DFT results

## Ag2TeI6 in P-31m, free-standing 2D crystal, N = 4 layers
HISS+SOC results
electron affinity χ: 4.61 eV

## Mg4Au3As in R-3m
PET-MAD-S 1.6 (machine-learned potential) results
second-order elastic constant C44: 20.14 GPa
Poisson's ratio (Voigt–Reuss–Hill average): 0.361
isotropic aggregate V_P: 3.386 km/s
transverse sound velocity v_t of the polycrystalline aggregate: 1.578 km/s
θ_D from elastic constants: 201.3 K

## SiSn(001) surface in Fmmm, 16.4 Å film with H-terminated surfaces
r2SCAN meta-GGA results
remark: doubtful: the gap is so narrow that the bands may be crossed or inverted
calculated lowest direct band-gap energy E_dir: 0.019 eV

## elpasolite Rb2NaTiF6, S on the F site, 1 in every 24 substituted
PBEsol+DMFT results
highest long-lived on-site d-electron moment in the paramagnetic (PM) phase: 0.976 Bohr magnetons
largest equal-time local magnetic moment of any d shell: 1.218 Bohr magnetons

## MnIn in P4/mmm
DFT (PBEsol) results
magnetic moment per atom: 1.38 μ_B/atom

## Zr3CoSi3 in C2/m
r2SCAN meta-GGA results
unit-cell parameter a: 9.953 angstrom
cell parameter along the b axis: 3.841 angstrom
lattice parameter c: 12.82 angstrom

## Hf2InN in R3m, neutral native N interstitial, 28-atom simulation cell
vdW-DF3-opt2 results
DOS within ~0.4 eV of E_F: 0.396 states/eV per atom

## Y2NiAl8 in P4/mmm, neutral antisite Al on the Y sublattice, 33-atom simulation cell
r2SCAN meta-GGA results
mean outward relaxation of the nearest neighbours around the defect: -0.090 angstrom
largest displacement magnitude among host-lattice atoms: 0.122 angstrom

## In5GaP4Sb2 in P3m1, neutral In vacancy (site 5 of 5), 36-atom simulation cell
HSEsol results
calculated energy gap between occupied and unoccupied states: 0.000 eV

## WMo9Ge4Si2 in P1, neutral Mo vacancy (site 2 of 8), 32-atom simulation cell
r2SCAN meta-GGA results
DOS within ~0.4 eV of E_F: 0.572 states/eV per atom

## 2H-ScCuO2, W on the Sc site, with 12.5% tungsten
PBEsol+SOC results
remark: doubtful
calculated largest eigenvalue gap in the neighborhood of the Fermi level: 1.103 eV
expt.: undoped ScCuO2 (phase not stated): optical gap = 3.3 eV

## Ir2Rh3Pt2 in C2/m
HSE06 hybrid DFT results
E_f: 0.01 eV/atom

## VW in Pm-3m, neutral B interstitial, W-rich limit, 32-atom supercell
r2SCAN meta-GGA results
formation energy E_f: 0.81 eV

## Ni2CuAl2(11-20) surface in R3m, 6.7 Å thick film
HSE03 results
workfunction: 4.39 eV

## Mn3Ir(111) surface in Pm-3m, 4.1 Å thick film
v2-sregTM results
workfunction: 5.16 eV

## BaSi4O9 in P-6c2, Ge on the O site (2-fold site), 1 in every 18 substituted
MVS results
calculated largest eigenvalue gap in the neighborhood of the Fermi level: 2.138 eV
calculated energy gap between occupied and unoccupied states: 2.138 eV

## IrPt3Ge4 in Pm, neutral antisite Ir on the Pt sublattice (site 2 of 3), 32-atom simulation cell
r2SCAN meta-GGA results
mean outward relaxation of the nearest neighbours around the defect: -0.020 angstrom
largest displacement magnitude among host-lattice atoms: 0.065 angstrom

## FeNi14Si in P4/mmm, neutral C interstitial, 32-atom simulation cell
SOGGA results
DOS within ~0.4 eV of E_F: 1.220 states/eV per atom
spin polarisation in the vicinity of the Fermi level: -36.47 %
net magnetic moment of the simulation cell (spin only): 15.14 Bohr magnetons
largest on-site spin moment: 2.716 Bohr magnetons

## InAu2Sb(100) surface in Pmmn, 4.3 Å thick film
r2SCAN meta-GGA results
workfunction: 4.42 eV

## Heusler NbCo2Al
DFT (PBEsol) results
DOS within ~0.4 eV of E_F: 0.513 states/eV per atom
largest on-site spin moment: 1.014 Bohr magnetons
expt.: ordered moment = 0.67 μB (for Co)

## NaZrS2(11-20) surface in R-3m, 5.4 Å thick film
r2SCAN meta-GGA results
remark: doubtful
workfunction: 3.49 eV

## Ta2MoRh9 in P4/mmm, neutral Ta vacancy, 48 atoms per supercell, pure elements as reference
SevenNet-l3i5 (machine-learned potential) results
formation energy E_f: 2.59 eV

## MgSnGe2O6(001) surface in C2/c, 5.4 Å thick film
HSE06 hybrid DFT results
average distance from each atom to its closest neighbor: 1.785 angstrom
slab thickness d between the centres of the outermost atoms: 3.887 angstrom
minimum atomic pair distance r_min: 1.698 angstrom

## TaMoN(110) surface in P4/nmm, 8.7 Å thick film
HSE12s results
remark: doubtful: it includes the strain energy of another functional's geometry
specific surface energy: 2.72 J/m^2

## Cd2Zn4S3Se3 in P3m1, neutral Zn vacancy (site 4 of 4), 48-atom cell, from the pure elements
optB88-vdW results
remark: doubtful: it includes the strain energy of another functional's geometry
formation energy E_f: 3.01 eV

## YCu2Zn in Pnma, neutral Cu vacancy (9-fold site), 32-atom simulation cell
r2SCAN meta-GGA results
DOS within ~0.4 eV of E_F: 0.509 states/eV per atom

## Sr3Mg2Al4 in C2/m, (010) surface, 7.2 Å film
optB88-vdW results
remark: doubtful: it includes the strain energy of another functional's geometry
specific surface energy: 0.81 J/m^2

## Mn3Ru3ZnP4 in P-6m2
DFT (PBEsol) results
DOS within ~0.4 eV of E_F: 0.722 states/eV per atom
spin polarisation in the vicinity of the Fermi level: -6.19 %
largest on-site spin moment: 1.696 Bohr magnetons

## Mo4S7Te in Cm, neutral S vacancy (site 6 of 7), 24 atoms per supercell, pure elements as reference
r²SCAN+D3(BJ) results
formation energy E_f: 3.20 eV

## LaYNi2Ge4 in Amm2, (110) surface, 7.4 Å film
r²SCAN+rVV10 results
DOS within ~0.2 eV of E_F: 0.549 states/eV per atom

## LaZrPd2 in P4/mmm
PET-OMat-S (machine-learned potential) results
Hill shear modulus: 20.13 GPa
modulus of elasticity (Hill average): 56.00 GPa
second-order elastic constant C11: 113.2 GPa
second-order elastic constant C12: 77.62 GPa
second-order elastic constant C13: 67.01 GPa
second-order elastic constant C33: 122.7 GPa

## Ti6RuAlC4 in P-6m2, Si on the Al site, 1 in every 4 substituted
r²SCAN+D3(BJ)-ATM results
substitution energy E_sub: -0.38 eV